DFT results

When the point defect Bi<sub>Zr</sub> in zirconium vanadate (ZrV<sub>2</sub>O<sub>7</sub>) [Pa-3] (1 in every 4 substituted) is calculated with hybrid DFT (HSE06), the calculated widest gap near the Fermi level is 1.864 eV, the calculated gap between filled and empty levels is 0.808 eV, the net spin moment of the cell is 1 μB and the largest spin moment on one atom is 0.243 μB. Experiment gives undoped ZrV2O7 (Pa-3) an optical gap of 2.05 eV (ceramic, 298 K, UV-vis absorption).
We ran hybrid DFT (HSE06) on K2AgCuTe2 [P-6m2] and found that its calculated widest gap near the Fermi level is 1.362 eV and its calculated gap between filled and empty levels is 1.362 eV.
We ran DD-r2SCANH on B<sub>4</sub>N<sub>3</sub>P [Amm2] and found that its calculated widest gap near the Fermi level is 1.697 eV and its calculated gap between filled and empty levels is 1.697 eV.
When Ta substituting for Zr in Zr2Ni2GaSb [Fdd2] (1 in 8) is calculated with TASK, the calculated widest gap near the Fermi level is 0.809 eV and the calculated gap between filled and empty levels is 0.000 eV.
We ran hybrid DFT (HSE06) on the point defect As<sub>Si</sub> (site 2 of 3) in GeSi<sub>6</sub> [I4<sub>1</sub>/amd] (As doping level: 8.33%) and found that its calculated widest gap near the Fermi level is 0.526 eV and its calculated gap between filled and empty levels is 0.000 eV.
When BeH2 [I-42d] is calculated with hybrid DFT (HSE06), the calculated widest gap near the Fermi level is 5.864 eV and the calculated gap between filled and empty levels is 5.864 eV.
When stannite Cu<sub>2</sub>CdGeTe<sub>4</sub> is calculated with r2SCAN-L, the calculated widest gap near the Fermi level is 0.403 eV and the calculated gap between filled and empty levels is 0.084 eV.
We ran SCAN+rVV10 on the point defect Si<sub>As</sub> in AlB<sub>3</sub>P<sub>3</sub>As [Pm] (1 in every 8 substituted) and found that its calculated widest gap near the Fermi level is 0.385 eV and its calculated gap between filled and empty levels is 0.000 eV.
When the point defect Ru<sub>Cd</sub> in zinc-blende cadmium selenide (1 in every 16 substituted) is calculated with hybrid DFT (HSE06) (remark: doubtful), the calculated widest gap near the Fermi level is 0.310 eV and the calculated gap between filled and empty levels is 0.310 eV. In experiments on undoped CdSe (sphalerite, F-43m), the band gap is 1.7 eV (300 K, direct).
We ran DFT (r2SCAN) on the point defect S<sub>Br</sub> in Cs<sub>4</sub>Cl<sub>3</sub>Br [Pm-3m] (1 in every 4 substituted) and found that its calculated widest gap near the Fermi level is 4.070 eV and its calculated gap between filled and empty levels is 0.000 eV.
We ran hybrid DFT (HSE06) on Ta substituting for Sc (site 1 of 2) in cubic Sc2O3 [Ia-3] (1 in 16) and found that its calculated widest gap near the Fermi level is 4.583 eV, its calculated gap between filled and empty levels is 0.468 eV and its largest spin moment on one atom is 1.187 μB. When undoped Sc2O3 (Ia-3) is measured, the band gap is 5.7 eV.
When AlNbO4 [P21212] is calculated with GW (G₀W₀@r2SCAN), the calculated widest gap near the Fermi level is 3.970 eV and the calculated gap between filled and empty levels is 3.970 eV.
When CuGaW2O8 [C2/c] is calculated with PBEsol+U, the calculated widest gap near the Fermi level is 1.110 eV and the calculated gap between filled and empty levels is 1.110 eV.
We ran hybrid DFT (HSE06) on the point defect Sr<sub>Ac</sub> in NaLi<sub>2</sub>AcP<sub>2</sub> [P-3m1] (Sr doping level: 25%) (remark: doubtful: differences from other cells or methods may come from unequal k-meshes, smearings or other settings) and found that its calculated widest gap near the Fermi level is 1.512 eV.
When the point defect Au<sub>Mg</sub> in Sr-åkermanite (strontium magnesium disilicate) [P-42<sub>1</sub>m] (1 in every 4 substituted) is calculated with hybrid DFT (HSE06), the calculated widest gap near the Fermi level is 2.841 eV, the calculated gap between filled and empty levels is 1.911 eV, the net spin moment of the cell is 1 μB and the largest spin moment on one atom is 0.402 μB. Experimentally, undoped Sr2MgSi2O7 (P-421m) has an optical gap of 7.0 eV (roughly, between 10 K and room temperature, from the excitation spectra of Eu²⁺).
We ran hybrid DFT (HSE06) on W3MoS6Se2 [P-6m2] and found that its calculated widest gap near the Fermi level is 0.591 eV and its calculated gap between filled and empty levels is 0.591 eV.